DFT results

We ran rVV10 on SbNbSe4 (P-6m2) and found that its volume is 25 Å³ per atom.
When wurtzite indium antimonide ((11-20) biaxial strain, ε_∥ = +1%, ε_⊥ = 0) is calculated with PBE, the mean distance to the nearest neighbour is 2.887 Å, the shortest distance from Sb to its first shell of neighbours is 2.887 Å and the longest distance from Sb to its first shell of neighbours is 2.905 Å.
When TiSi2O6 (#5) is calculated with PBE, the volume is 15 Å³ per atom.
When a freestanding sheet of ordered Bi2S1.5Te1.5 (+2% in-plane uniaxial strain perpendicular to the shortest lattice vector) is calculated with GLLB-SC, the theoretical band gap is 1.8 eV.
When rhombohedral lanthanum gallate is calculated with PBE, the formation energy is -2.7 eV per atom.
We ran MACE-MPA-0 (machine-learned potential) on zincblende Si0.5Ge0.5 and found that its shear modulus (Hill average) is 42.90 GPa, its Young's modulus (Hill average) is 108.1 GPa, its elastic constant C11 is 115.4 GPa, its elastic constant C12 is 55.07 GPa and its elastic constant C44 is 54.33 GPa.
When GaAlPSb (#25) is calculated with PBE, the formation energy is -0.3 eV per atom.
When a freestanding sheet of hafnium diselenide (+0.8% in-plane uniaxial strain perpendicular to the shortest lattice vector) is calculated with MACE-MPA-0 (machine-learned potential), the lowest optical phonon at the zone centre (negative if imaginary) is 109.3 cm⁻¹.
We ran HSE06 on ZrPtSi (#216) (at the lattice parameters of TiPtSi) and found that its theoretical smallest direct gap is 2.605 eV.
When Mo2S2SeTe (#156) (-3% (0001) biaxial strain) is calculated with HSE06@PBE, the theoretical band gap is 1.0 eV.
We ran PBEsol on zincblende cadmium telluride (-0.75% (001) biaxial strain) and found that its theoretical band gap is 0.6 eV. Experimentally, unstrained CdTe (F-43m) has a band gap of 1.45 eV (bulk).
We ran PET-MAD-S 1.6 (machine-learned potential) on fluorite thorium dioxide and found that its lowest optical phonon at the zone centre (negative if imaginary) is 268.4 cm⁻¹.
When ordered Mg0.5Zn0.5O (#26) (uniaxially strained by +2% along [100]) is calculated with r2SCAN, the energy relative to the unstrained cell is 1.826 meV/atom and the uniaxial stress, positive in tension is 2.471 GPa.
When Cd6Se5Te (#8) ((010) biaxial strain, ε_∥ = +2.25%, ε_⊥ = 0) is calculated with r2SCAN, the mean distance to the nearest neighbour is 2.709 Å, the shortest distance from Cd to its first shell of neighbours is 2.684 Å and the longest distance from Cd to its first shell of neighbours is 2.864 Å.
We ran PBEsol on NiAs-type PtSn (P63/mmc) (-0.5% uniaxial strain along [0001]) and found that its volume is 20 Å³ per atom. In the lab, unstrained PtSn (P63/mmc) shows a volume of 19.78 Å³/atom (diffraction).
We ran MACE-MPA-0 (machine-learned potential) on silver(II) oxide (#131) (remark: without LO-TO splitting) and found that its highest zone-center phonon is 413 cm⁻¹.
When Pb4HgSnSe6 (#164) is calculated with HSEsol (remark: doubtful: the step to a band edge, which was taken from another method's bands, may not hold here), the theoretical band gap is 0.6 eV.
We ran PBE on rocksalt mercury sulfide (#225) (at 4 gigapascals) and found that its lattice constant a is 5.480 Å, its density is 9.393 g/cm³, its mean distance to the nearest neighbour is 2.740 Å, its shortest distance from Hg to its first shell of neighbours is 2.740 Å, its longest distance from Hg to its first shell of neighbours is 2.740 Å and its change in volume is -5.094 %. In the lab, HgS (cinnabar (α, hexagonal), P3121) at ambient pressure shows a density of 8.18 g/cm³.
When wurtzite zinc oxide ([0001], [11-20] shear strain component = +1.8%) is calculated with PBE (remark: doubtful), the mean electronic relative permittivity is 5.747 and the long-wavelength refractive index (mean over directions) is 2.397. In experiments on unstrained ZnO (wurtzite, P63mc), the electronic permittivity is 3.72 (low temperature) and the refractive index is 2.008 (one of two listed values).
When Cd4Pb2S3Se3 (#156) is calculated with PBE (remark: doubtful), the hole mass (harmonic mean over directions) is 0.828 m_e.
We ran PBE on ordered AlSe0.5S0.5 (#31) (+1% uniaxial deformation along [001], cell otherwise fixed) and found that its static dielectric constant is 9.
We ran PBEsol on CoNi4Cu5 (P-6m2) (at 10 GPa) and found that its lattice constant a is 2.429 Å, its lattice constant c is 20.22 Å, its density is 9.825 g/cm³, its mean distance to the nearest neighbour is 2.429 Å, its shortest distance from Co to its first shell of neighbours is 2.429 Å and its longest distance from Co to its first shell of neighbours is 2.476 Å.
When C54-titanium disilicide (-1.5% (010) biaxial strain) is calculated with PBE, the longest distance from Ti to its first shell of neighbours is 2.791 Å and the strain normal to the (010) plane is 0.254 %.
When AsSbSTe2 (#160) is calculated with LDA, the formation energy is -0.1 eV per atom.